Computed values

Formula & Space group & expt. & Theory & Atomic volume [Å³ per atom] \\
\hline
FeHfGe & I4/mmm, tetragonal & - & GGA-PBEsol & 15 \\
In$_2$AgSr & R$\bar{3}$m, rhombohedral & - & r2SCAN meta-GGA & 29 \\
SnNi$_2$Y$_2$ & Immm, orthorhombic & - & r²SCAN+rVV10 & 20 \\
Cu$_2$SiSe$_3$ & Cmc2$_1$, orthorhombic & - & HSE06 hybrid DFT & 21 \\
Bi$_2$CaO$_4$ & C2/m, monoclinic & - & SevenNet-l3i5+D3(BJ) (machine-learned potential) & 17 \\
Sc4Pd2HgIn & C2/m & - & SOGGA & 19 \\
RhPd5 & Cmmm & - & PET-OMat-S (machine-learned potential) & 15 \\
HfSrBaS$_4$ & Cmmm, orthorhombic & - & PET-OMat-S (machine-learned potential) & 27 \\
Pt$_5$CoW$_2$ & Amm2, orthorhombic & - & GGA-PBEsol & 15 \\
In$_3$Ir$_2$Sc$_3$ & P$\bar{6}$2m, hexagonal & - & PET-OMAD-S (machine-learned potential) & 19 \\
Pt$_2$TiTa$_2$Se$_{10}$ & Cm, monoclinic & - & r²SCAN+D3(BJ) & 22 \\
In$_5$NiRh$_4$ & P4/mmm, tetragonal & - & r²SCAN+rVV10 & 16 \\
MgTe & Cmc2$_1$, orthorhombic & MgTe (P63mc): volume = 33.00 Å³/atom (diffraction) & HSE06 hybrid DFT & 34 \\
K$_3$BAs$_2$ & C2/c, monoclinic & - & r2SCAN meta-GGA & 31 \\
SnZn$_2$Ag$_4$SiO$_8$ & P1, triclinic & - & r2SCAN meta-GGA & 14 \\
NbTa$_3$Hf$_4$N$_4$ & I4mm, tetragonal & - & r2SCAN meta-GGA & 14 \\
CaHOF & Pmn2$_1$, orthorhombic & - & r²SCAN+rVV10 & 12 \\
CsK2OsO4 & I-4m2 & - & GGA-PBEsol & 19 \\
Ni$_2$Pt$_2$Ru$_3$IrSi$_8$ & Cm, monoclinic & - & r2SCAN meta-GGA & 13 \\
AgLuCs$_2$F$_6$ & Fm$\bar{3}$m, cubic & - & SevenNet-0 (machine-learned potential) & 20 \\
BaSr3O8 & Fmmm & - & SevenNet-l3i5 (machine-learned potential) & 16 \\
TiNa$_2$F$_6$ & P$\bar{3}$1m, trigonal & TiNa2F6 (P-3m1): volume = 13.93 Å³/atom (diffraction) & SevenNet-0 (machine-learned potential) & 13 \\
In$_2$Tl$_3$I$_5$ & C2/m, monoclinic & - & HSE06 hybrid DFT & 44 \\
CsBF$_4$ & Pnma, orthorhombic & volume = 18.14 Å³/atom (diffraction) & GGA-PBEsol & 18 \\